| Crystal | Symmetry | Theory | Remark | Result | expt. |
|---|---|---|---|---|---|
| orthorhombic Mn₃Mg₁₀O₁₆ | Pmmm | r2SCAN+U | the magnetic order is undecided | largest site-resolved magnetic moment 2.68 μ_B; saturation magnetization 0.12 T; E(lowest non-FM order) − E(FM) -1 meV per magnetic atom | - |
| trigonal Bi₂Mn₂Ba | P3̄m1 | r2SCAN+rVV10 | - | largest site-resolved magnetic moment 4.35 μ_B; saturation magnetization 0.00 T; E(lowest non-FM order) − E(FM) -182 meV per magnetic atom | Bi2Mn2Ba (I4/mmm): ordered moment 3.83 μB (for Mn, at 4 K, by neutron diffraction, on a single crystal) |
| triclinic WV₈Sn₂MnO₂₈ | P1̄ | r²SCAN | - | largest site-resolved magnetic moment 3.95 μ_B; saturation magnetization 0.00 T; E(lowest non-FM order) − E(FM) -1 meV per magnetic atom | - |
| monoclinic GaCu₄MnBa₄ | P2/m | r2SCAN+rVV10 | the magnetic order is undecided | largest site-resolved magnetic moment 4.00 μ_B; saturation magnetization 0.00 T; magnitude of the spin polarization at the Fermi level 0.00 %; E(lowest non-FM order) − E(FM) -4 meV per magnetic atom | - |
| triclinic Co₁₆Zn₁₅SiO₄₈ | P1 | HSE | - | largest site-resolved magnetic moment 0.87 μ_B; saturation magnetization 0.00 T; E(lowest non-FM order) − E(FM) -5 meV per magnetic atom | - |
| rhombohedral IrY₆O₁₂ | R3̄ | r²SCAN | - | largest site-resolved magnetic moment 1.22 μ_B; saturation magnetization 0.00 T; E(lowest non-FM order) − E(FM) -2 meV per magnetic atom | - |
| BaPuO3 | Pnma | r2SCAN+rVV10 | the magnetic order is undecided | largest site-resolved magnetic moment 3.55 μ_B; saturation magnetization 0.00 T; E(lowest non-FM order) − E(FM) 0.0 meV per magnetic atom | - |
| AlB2-type MnB₂ | - | r²SCAN | - | largest site-resolved magnetic moment 2.90 μ_B; saturation magnetization 0.00 T; magnitude of the spin polarization at the Fermi level 0.00 %; E(lowest non-FM order) − E(FM) -212 meV per magnetic atom | ordered moment 2.6 μB (for Mn, by neutron diffraction), saturation moment per atom 0.0833 μB (AlB2 type, bulk magnetic measurements) |
| tetragonal Fe₂LaSi₂C | I4/mmm | GGA-PBEsol | - | largest site-resolved magnetic moment 1.46 μ_B; saturation magnetization 0.00 T; magnitude of the spin polarization at the Fermi level 0.00 %; E(lowest non-FM order) − E(FM) -9 meV per magnetic atom | - |
| monoclinic Nb₈Al₇MnO₃₁F | Pm | r2SCAN0 | the magnetic order is undecided | largest site-resolved magnetic moment 4.12 μ_B; saturation magnetization 0.10 T | - |
| Ca3RuO6 | R-3 | r²SCAN | - | largest site-resolved magnetic moment 1.17 μ_B; saturation magnetization 0.17 T; magnitude of the spin polarization at the Fermi level 100 %; E(lowest non-FM order) − E(FM) 17 meV per magnetic atom | - |
| monoclinic CrNi₈Ge₇Te₈O₄₈ | C2 | r2SCAN+U | the magnetic order is undecided | largest site-resolved magnetic moment 1.75 μ_B; E(lowest non-FM order) − E(FM) -7 meV per magnetic atom | - |
| orthorhombic Ga₂₀La₂₁ | Cmmm | r2SCAN+rVV10 | the magnetic order is undecided | largest site-resolved magnetic moment 0.18 μ_B; saturation magnetization 0.04 T; magnitude of the spin polarization at the Fermi level 32 % | - |
| CrNb10VAsTe15 | Pm | r²SCAN | the magnetic order is undecided | largest site-resolved magnetic moment 3.47 μ_B; saturation magnetization 0.00 T; magnitude of the spin polarization at the Fermi level 0.00 %; E(lowest non-FM order) − E(FM) -16 meV per magnetic atom | - |
| orthorhombic HfGd₂O₅ | Pnma | r²SCAN | the magnetic order is undecided | largest site-resolved magnetic moment 6.88 μ_B; saturation magnetization 0.00 T; E(lowest non-FM order) − E(FM) -2 meV per magnetic atom | - |
| beta-GaCo | - | r²SCAN | - | largest site-resolved magnetic moment 0.72 μ_B; saturation magnetization 0.00 T; magnitude of the spin polarization at the Fermi level 0.00 %; E(lowest non-FM order) − E(FM) -38.6 meV per magnetic atom | - |
| hexagonal Ir₉Co₅Mn₂ | P6̄m2 | r²SCAN | - | largest site-resolved magnetic moment 3.32 μ_B; saturation magnetization 0.32 T; magnitude of the spin polarization at the Fermi level 51 %; E(lowest non-FM order) − E(FM) -12 meV per magnetic atom | - |
| AlB2-type UB₂ | - | r²SCAN | the magnetic order is undecided | largest site-resolved magnetic moment 1.02 μ_B; saturation magnetization 0.42 T; magnitude of the spin polarization at the Fermi level 20 %; E(lowest non-FM order) − E(FM) 2 meV per magnetic atom | - |
| tetragonal ZnY₁₆Si₁₁ | P4̄ | r²SCAN | - | largest site-resolved magnetic moment 0.19 μ_B; saturation magnetization 0.00 T; magnitude of the spin polarization at the Fermi level 0.00 %; E(lowest non-FM order) − E(FM) -12 meV per magnetic atom | - |
| trigonal MnSO₇Se | P3̄ | r2SCAN+rVV10 | - | largest site-resolved magnetic moment 2.46 μ_B; saturation magnetization 0.00 T; E(lowest non-FM order) − E(FM) -7 meV per magnetic atom | - |
| LuCo2P2 | I4/mmm | r²SCAN | - | largest site-resolved magnetic moment 0.82 μ_B; saturation magnetization 0.00 T; magnitude of the spin polarization at the Fermi level 0.00 %; E(lowest non-FM order) − E(FM) -7 meV per magnetic atom | - |
| Ag3Mo2O8 | R-3m | r²SCAN | the magnetic order is undecided | largest site-resolved magnetic moment 0.17 μ_B; saturation magnetization 0.06 T; magnitude of the spin polarization at the Fermi level 65 %; E(lowest non-FM order) − E(FM) 1 meV per magnetic atom | - |
| rhombohedral MnCo₂N₃ | R3m | r²SCAN | the magnetic order is undecided | largest site-resolved magnetic moment 2.68 μ_B; saturation magnetization 1.00 T; magnitude of the spin polarization at the Fermi level 34 %; E(lowest non-FM order) − E(FM) 1 meV per magnetic atom | - |
| orthorhombic NpCuCsSe₂S | Cmcm | r²SCAN | the magnetic order is undecided | largest site-resolved magnetic moment 3.03 μ_B; saturation magnetization 0.21 T; E(lowest non-FM order) − E(FM) 0.0 meV per magnetic atom | - |